First-principles data

According to r2SCAN+SOC, ZrV2CuN in P4/mmm has an enthalpy of formation of -0.62 eV per atom.
According to DFT (PBEsol), χ-WCo3 (biaxially strained by +1.5% in the (10-10) plane) has a volume of 11.4 Å^3/atom. In the lab, unstrained WCo3 (P63/mmc) shows a volume of 11.69 Å³/atom (diffraction).
According to DFT (PBEsol), Cd3Be3Se5Te in P3m1, no. 156 has an enthalpy of formation of -0.52 eV per atom.
According to WC, CaAuSi3 in I4mm, no. 107 has a volume of 18.5 Å^3/atom.